We ran GGA-PBEsol on F6Ni2Sr (No. 162) and found that its cell volume per atom is 14 Å3/atom.

We ran rVV10 on HfSSe (No. 156) and found that its cell volume per atom is 24 Å3/atom.

We ran SevenNet-l3i5 (machine-learned potential) on Ag3Pt2Sr (No. 191) and found that its cell volume per atom is 21 Å3/atom.

When AgCuNiSnTe4 (No. 82) is calculated with MACE-MPA-0 (machine-learned potential), the cell volume per atom is 29 Å3/atom.

When CaMo2O5 (P21/m) is calculated with HSE03 (remark: doubtful: the cell isn't fully relaxed), the cell volume per atom is 13 Å3/atom.

When Au4CdSc (No. 216) is calculated with r²SCAN, the cell volume per atom is 19 Å3/atom.

When La3RhZn2 (No. 123) is calculated with HISS+SOC, the cell volume per atom is 26 Å3/atom.

When As2Se4Sn (No. 166) is calculated with r²SCAN+rVV10, the cell volume per atom is 24 Å3/atom.

When NaLiAu2F8 (C2/m) is calculated with r²SCAN, the cell volume per atom is 14 Å3/atom.

We ran r²SCAN+rVV10+SOC on Cd2MgSe5Sn2 (No. 160) and found that its cell volume per atom is 24 Å3/atom.

As measured, BaAl2O4 (P6322) has a volume of 14.82 Å³/atom (diffraction). When barium monoaluminate (No. 5) is calculated with GGA-PBEsol, the cell volume per atom is 15 Å3/atom.

Experiment gives Ag2CO3 (P21/m) a volume of 12.57 Å³/atom (diffraction). When monoclinic silver(I) carbonate is calculated with HSE, the cell volume per atom is 14 Å3/atom.

We ran DFT-LDA on Al3Hf2Rh (No. 166) and found that its cell volume per atom is 16 Å3/atom.

When Ba2IrNZn (No. 123) (-1% uniaxial strain parallel to [110]) is calculated with r²SCAN+SOC, the cell volume per atom is 25 Å3/atom.

We ran r²SCAN+rVV10 on Al4Ca3Ga2 (No. 189) and found that its cell volume per atom is 22 Å3/atom.

Measurements on WCl6 (R-3) at ambient pressure find a volume of 25.50 Å³/atom (diffraction). When WCl6 (R-3) (at 2 GPa) is calculated with r²SCAN+D3(BJ), the cell volume per atom is 23 Å3/atom.

We ran HSE on CHfZr (No. 156) and found that its cell volume per atom is 17 Å3/atom.

We ran MS-PBEl on CoGaMn2 (No. 216) ((111) in-plane biaxial strain of +2.4%) and found that its cell volume per atom is 13 Å3/atom.

We ran HISS on AsIn2O8Ta (No. 65) and found that its cell volume per atom is 11 Å3/atom.

In experiments on CuAlO2 (P63/mmc) at ambient pressure, the volume is 9.99 Å³/atom (diffraction). We ran PET-MAD-S 1.6 (machine-learned potential) on 2H-copper(I) aluminate (under 12 GPa pressure) and found that its cell volume per atom is 9 Å3/atom.

We ran r²SCAN on SrCaTi2N4 (P4mm) and found that its cell volume per atom is 14 Å3/atom.

When BaCaO6SnTi (No. 216) is calculated with MACE-MPA-0 (machine-learned potential), the cell volume per atom is 13 Å3/atom.

When SSe3Zn4 (No. 156) (under 3 GPa pressure) is calculated with PET-OMat-S (machine-learned potential), the cell volume per atom is 22 Å3/atom.

When Ge2Ni2PdV (No. 99) is calculated with SevenNet-0 (machine-learned potential), the cell volume per atom is 14 Å3/atom.

We ran r²SCAN on AuInPt3Sn (No. 156) and found that its cell volume per atom is 17 Å3/atom.

When CsLiTe (P4/nmm) is calculated with r²SCAN, the cell volume per atom is 36 Å3/atom.

We ran PET-OMat-S (machine-learned potential) on Mg2Mn2SeTe3 (No. 115) (remark: not the ground state) and found that its cell volume per atom is 32 Å3/atom.

When barium metasilicate (No. 166) ((11-20) in-plane biaxial strain of +1.2%) is calculated with rigid-ion Morse (force field), the cell volume per atom is 13 Å3/atom.

When MgScIrCu (F-43m) is calculated with BEEF-vdW, the cell volume per atom is 16 Å3/atom.

When Cl3Cs2F2Zn (No. 38) is calculated with r²SCAN+SOC, the cell volume per atom is 27 Å3/atom.

When CoNi3SnY (No. 10) is calculated with GGA-PBEsol, the cell volume per atom is 15 Å3/atom.

We ran GGA-PBEsol on Bi2InS3Sc6 (No. 12) and found that its cell volume per atom is 21 Å3/atom.